Calculated properties

Ti2CN (space group R-3m, no. 166) (uniaxial strain ∥ [0001]: -1.6%) was studied in DFT-PBEsol, where its a-axis lattice constant equals 3.018 Å, its lattice constant c equals 28.99 Å, its mass per unit volume equals 5.305 g/cc, its avg. NN distance r_NN equals 2.108 Å, its d_min(Ti–first shell) equals 2.102 Å and its maximum first-shell bond length around titanium equals 2.138 Å.

Ir3Te5Se (space group Cm, no. 8) was studied in DFT-PBE, where its a-axis lattice constant equals 19.91 Å, its lattice constant b equals 4.020 Å, its lattice constant c equals 5.361 Å, its mass per unit volume equals 10.02 g/cc, its avg. NN distance r_NN equals 2.620 Å and its β (conventional cell) equals 91.38 °.

InGaSb2 (space group P3m1, no. 156) ((0001) plane strained biaxially by -3%) was studied in DFT-PBE, where its a-axis lattice constant equals 4.397 Å, its lattice constant c equals 7.582 Å, its mass per unit volume equals 5.600 g/cc, its avg. NN distance r_NN equals 2.713 Å, its d_min(Sb–first shell) equals 2.689 Å and its maximum first-shell bond length around antimony equals 2.861 Å.

Within DFT-PBE, hexagonal BaVSe3 (nonmagnetic calculation) is found to have an a-axis lattice constant of 7.079 Å, a lattice constant c of 5.778 Å, a mass per unit volume of 5.630 g/cc and an avg. NN distance r_NN of 2.720 Å. As measured, BaVSe3 (P63/mmc) has a = 6.999, c = 5.862 Å (295 K).

Within r2SCAN+D3(BJ), Cu2SeBr2 (space group Pmmm) (at 1 GPa) is found to have an a-axis lattice constant of 3.685 Å, a lattice constant b of 3.632 Å, a lattice constant c of 9.237 Å, a mass per unit volume of 4.914 g/cc, an avg. NN distance r_NN of 2.341 Å and a d_min(Se–first shell) of 2.358 Å.

GaAl2As2Sb (space group Imm2, no. 44) was studied in DFT-PBEsol, where its a-axis lattice constant equals 4.128 Å, its lattice constant b equals 12.37 Å, its lattice constant c equals 5.821 Å, its mass per unit volume equals 4.417 g/cc and its avg. NN distance r_NN equals 2.487 Å.

Within DFT-PBEsol, ScInAl4N6 (space group Cm, no. 8) is found to have an a-axis lattice constant of 5.631 Å, a lattice constant b of 9.793 Å, a lattice constant c of 5.112 Å, a mass per unit volume of 4.144 g/cc, an avg. NN distance r_NN of 1.933 Å and a β (conventional cell) of 90.14 °.

Within DFT-PBE, Ge2Bi2Te5 (space group Cm, no. 8) ((001) plane strained biaxially by +0.8%) is found to have an a-axis lattice constant of 13.94 Å, a lattice constant b of 6.247 Å, a lattice constant c of 9.799 Å, a mass per unit volume of 6.522 g/cc, an avg. NN distance r_NN of 2.876 Å and a d_min(Ge–first shell) of 2.744 Å. Measurements on unstrained Ge2Bi2Te5 (trigonal, P-3m1) find a density of 7.244 g/cm³ (calculated from lattice parameters).

Au4N3Cl3 (space group C2, no. 5) (uniaxial strain ∥ [010]: +3%) was studied in DFT-PBEsol, where its a-axis lattice constant equals 11.81 Å, its lattice constant b equals 5.774 Å, its lattice constant c equals 6.795 Å, its mass per unit volume equals 8.220 g/cc, its avg. NN distance r_NN equals 2.122 Å and its d_min(Cl–first shell) equals 2.369 Å.

GaAlSb2 (space group R3m) (+1.2% biaxial strain in the (0001) plane) was studied in DFT-PBEsol, where its a-axis lattice constant equals 4.396 Å, its lattice constant c equals 21.14 Å, its mass per unit volume equals 4.792 g/cc, its avg. NN distance r_NN equals 2.664 Å, its d_min(Al–first shell) equals 2.673 Å and its maximum first-shell bond length around aluminum equals 2.681 Å.

Within DFT-PBE, Pr3PdNi4Si (space group Imma, no. 74) is found to have an a-axis lattice constant of 7.269 Å, a lattice constant b of 12.53 Å and a lattice constant c of 7.332 Å.

Within DFT-r2SCAN, GeSi3 (space group Cmcm, no. 63) is found to have an a-axis lattice constant of 7.766 Å, a lattice constant b of 10.97 Å, a lattice constant c of 3.884 Å, a mass per unit volume of 3.148 g/cc, an avg. NN distance r_NN of 2.361 Å and a d_min(Ge–first shell) of 2.394 Å.